Computed values

| formula | space group | system | theory | remark | result | observed |
|---|---|---|---|---|---|---|
| ThNiSi2 | Cmcm | - | DFT-r2SCAN | - | density 8.32 g/cm³; energy above competing phases -46 meV/atom; cohesive energy 5.85 eV/atom; states at Fermi level 0.38 per eV per atom | - |
| Ba2YNbO6 | Fm-3m | - | DD-r²SCANH with spin-orbit coupling | - | excess of the least direct gap over the band gap by DD-r2SCANH 0.00 eV | - |
| CrU(PO4)2 | Cm | - | r²SCAN+U | - | formation energy -2.73 eV/atom | - |
| ZrTa3N2 | Pc | - | DFT-r2SCAN | - | calculated band gap 0.00 eV | - |
| Cs2AgNbS4 | Fddd | - | r²SCAN+rVV10 | - | density 3.95 g/cm³; energy above competing phases 12 meV/atom; cohesive energy 4.20 eV/atom | - |
| Zn3In2S6 | P3m1 | - | DFT-HSE06 | - | calculated least direct gap 0.77 eV | band gap = 2.8 eV (optical absorption) |
| CuI | Cm | - | vdW-DF-cx | - | density 5.95 g/cm³; energy above competing phases 73 meV/atom | CuI (F-43m): density = 5.6 g/cm³ |
| Bi4PtBr4 | C2/m | - | DFT-HSE06 | - | calculated band gap 0.00 eV | - |
| Mg3Sc2Si3O12 | I-42d | - | DFT-r2SCAN | - | calculated band gap 5.74 eV | - |
| Tb3ONSe2 | C2/m | - | r²SCANh | 4f levels left out | calculated least direct gap 3.03 eV | - |
| Na2LiSn2 | I41/a | - | DFT-r2SCAN | - | net magnetic moment 0.00 μB/atom | - |
| LiNbF6 | C2221 | - | DFT-r2SCAN | - | calculated least direct gap 5.96 eV | - |
| MgMnSe2 | P2221 | - | DFT-HSE06 | - | calculated least direct gap 2.98 eV | - |
| Li2FeO3 | Cc | - | r²SCAN+U | - | calculated band gap 0.76 eV | - |
| LiB | Pn-3m | - | DFT-r2SCAN | - | volume 9.7 Å³/atom | - |
| Sc3Pt3AlSi2 | P-62m | compare: mixture | LDA against the same mixture | - | energy in LDA above the mixture of its competing phases 8 meV per atom | - |